DFT results

HSE06+D3(BJ) gives an ultrathin sheet of rhombohedral titanium(I) fluoride (TiF) (#166) (1 layer thick) a theoretical band gap of 0.00 eV. DFT-HSE06 predicts that a neutral Rh-on-Mg antisite defect in tetragonal AlMgRh<sub>2</sub> (#123) (32-site supercell, all Δμ = 0 relative to the elemental phases) (remark: doubtful: it includes the strain energy of another functional's geometry) has an energy of formation of 2.02 eV. v2-sregTM predicts that the (11-20) surface of CuSiAsS (R3m) (7.5 Å film) has a CBM depth below vacuum of 4.71 eV. DFT-HSE06 predicts that the (001) monoclinic IrK<sub>2</sub>O<sub>4</sub> surface (#12) (thickness t = 5.8 Å) has a maximum local spin moment of 0.419 Bohr magnetons. HSE12s gives Ga-site Al (site 3 of 3) in monoclinic Ga<sub>3</sub>La (#12) (1 in every 24 substituted) a density of states within about 0.4 eV of the Fermi energy of 0.210 states/eV per atom. DFT-HSE06 gives Cu-site Pt (site 2 of 3) in orthorhombic Cu<sub>5</sub>PdY<sub>6</sub> (#65) (1 in every 15 substituted) a substitution energy of -2.31 eV. DFT-HSE06 gives Eu substituting for Sr in SrCaAu2Sn2 (P-3m1) (1 in 6) a density of states within about 0.4 eV of the Fermi energy of 0.298 states/eV per atom, a spin polarization near the Fermi level of 1.23 %, a cell spin magnetic moment of 7.338 Bohr magnetons and a maximum local spin moment of 7.025 Bohr magnetons. PET-OMat-S (machine-learned potential) predicts that the (11-20) rhombohedral Co<sub>4</sub>Cu<sub>2</sub>Ni surface (#166) (thickness t = 3.7 Å) has a specific surface energy of 2.28 J m⁻². DFT (LDA) predicts that monoclinic dibismuth tetroxide (BiO<sub>2</sub>) (#15) has a theoretical largest E<sub>g</sub> near the Fermi energy of 1.273 eV and a theoretical energy gap between occupied and unoccupied states of 1.273 eV. Experimentally, it has an optical gap of 2.0 eV (at an unstated temperature). DFT-r2SCAN predicts that Zr substituting for Ti in SrTiIr (P4/nmm) (1 in 8) has a substitution energy of 0.10 eV. HLE16 gives the (010) surface of TlHfS2F (P21/m) (7.3 Å film) a CBM depth below vacuum of 4.57 eV. DFT-PBEsol gives a neutral Ga-on-Y antisite defect in tetragonal AgCu<sub>4</sub>Ga<sub>3</sub>Y<sub>2</sub> (#115) (30-site supercell, all Δμ = 0 relative to the elemental phases) an energy of formation of 3.01 eV. r²SCAN+rVV10 predicts that a neutral P vacancy defect in orthorhombic PSc<sub>3</sub> (#62) (calculated in a cell of 32 atoms) has a density of states within about 0.4 eV of the Fermi energy of 0.980 states/eV per atom. DD-r²SCANH gives orthorhombic GeHfO<sub>8</sub>Si<sub>2</sub> (#71) a theoretical largest E<sub>g</sub> near the Fermi energy of 5.860 eV and a theoretical energy gap between occupied and unoccupied states of 5.860 eV. DFT-PBEsol predicts that Se-site P (site 3 of 3) in monoclinic Ba<sub>2</sub>Cu<sub>2</sub>Se<sub>5</sub>U (#12) (1 in every 15 substituted) has an a-axis length of 13.96 angstrom, a lattice constant b of 4.144 angstrom, a unit cell dimension c of 9.538 angstrom, an average nearest-neighbor distance at the 2-coordinate dopant site of 2.230 angstrom and a volume change per atom of -0.349 %. DFT-r2SCAN predicts that the (11-20) surface of YNi2Cu (R-3m) (8.1 Å film) has a specific surface energy of 1.71 J m⁻². BEEF-vdW predicts that the (100) orthorhombic IO<sub>2</sub>PbSb surface (#63) (thickness t = 11.5 Å) has an E<sub>vac</sub> − E<sub>VBM</sub> of 6.34 eV. DFT-r2SCAN predicts that the (001) orthorhombic NSc<sub>2</sub>Zn surface (#63) (thickness t = 4.4 Å) has a density of states within about 0.2 eV of the Fermi energy of 0.903 states/eV per atom. DFT-HSE06 predicts that monoclinic bismuth orthoborate (BiBO<sub>3</sub>) (#14) has a formation energy from the elements of -1.87 eV atom⁻¹. DFT-r2SCAN predicts that the (110) tetragonal FePt<sub>2</sub>W surface (#123) (thickness t = 7.7 Å) has a specific surface energy of 2.66 J m⁻². HISS gives a neutral Ru vacancy defect (next to 6 Ru, 2 Sb and 6 Ti) in orthorhombic Ru<sub>6</sub>SbTi<sub>5</sub> (#71) (calculated in a cell of 24 atoms) (remark: doubtful: the average over energy may be far from the value at the Fermi level itself, and can even change the other way) a density of states within about 0.4 eV of the Fermi energy of 0.044 states/eV per atom. DFT-r2SCAN gives monoclinic Hf<sub>2</sub>N<sub>2</sub>Ti (#12) a Debye temperature Θ<sub>D</sub> from the average sound velocity of 486.9 K. DFT-PBEsol gives monoclinic Cu<sub>2</sub>InPd<sub>2</sub> (#12) an atomic volume of 14.4 Å³ per atom. r²SCAN+rVV10 predicts that Pb substituting for Nb in 1T-NbSe2 (P-3m1) (11.1% Pb) (remark: doubtful: a reported test of magnetic order or of stability may not show what is said of it) has a density of states within about 0.4 eV of the Fermi energy of 0.387 states/eV per atom. DFT-PBEsol predicts that a neutral Nb vacancy defect (next to 1 C and 5 N) in monoclinic C<sub>2</sub>N<sub>6</sub>Nb<sub>3</sub>Ti<sub>5</sub> (#6) (32-site supercell, all Δμ = 0 relative to the elemental phases) has an energy of formation of 2.80 eV. DFT-HSE06 predicts that tetragonal AsO<sub>8</sub>VY<sub>2</sub> (#119) has an atomic volume of 13.2 Å³ per atom. DFT-HSE06 gives Se-site As (next to 1 In and 3 Zn) in rhombohedral AlInSe<sub>6</sub>Zn<sub>3</sub> (#146) (1 in every 18 substituted) a theoretical largest E<sub>g</sub> near the Fermi energy of 2.210 eV and a theoretical energy gap between occupied and unoccupied states of 0.000 eV. rMS-RPBEl predicts that trigonal HfS<sub>2</sub>TaTe<sub>2</sub> (#156) has a density of states within about 0.4 eV of the Fermi energy of 0.437 states/eV per atom. DFT-PBEsol predicts that tetragonal ordered Ga<sub>0.2</sub>Al<sub>0.8</sub>As<sub>0.4</sub>Sb<sub>0.6</sub> (#119) has a formation energy from the elements of -0.19 eV atom⁻¹. DFT-r2SCAN gives Hf substituting for Pu in PuH3 (P63/mmc) (1 in 6) (remark: not the ground state) a density of states within about 0.4 eV of the Fermi energy of 0.422 states/eV per atom, a spin polarization near the Fermi level of 82.29 %, a cell spin magnetic moment of 25.17 Bohr magnetons and a maximum local spin moment of 4.993 Bohr magnetons. DFT-PBEsol predicts that a neutral O interstitial in MgH4O2Br2 (C2/m) (27-atom cell) has a largest displacement of a host atom of 1.113 angstrom. DFT-PBEsol predicts that rhombohedral CrO<sub>6</sub>ScSr<sub>3</sub> (#167) (remark: not the ground state) has a C<sub>33</sub> of 305.3 GPa, a C<sub>44</sub> of 65.38 GPa, a maximum local spin moment of 2.368 Bohr magnetons and a Poisson's ratio (Voigt–Reuss–Hill average) of 0.251.